Computed values

PBEsol predicts that AgAl3NiPt (space group No. 99) has a calculated band gap of 0.00 eV.
In the lab, O4Sn3 (P21/c) shows a band gap of 2.61 eV (nanostructure, diffuse reflectance). HSE06 predicts that O4Sn3 (space group No. 14) has a calculated band gap of 2.49 eV.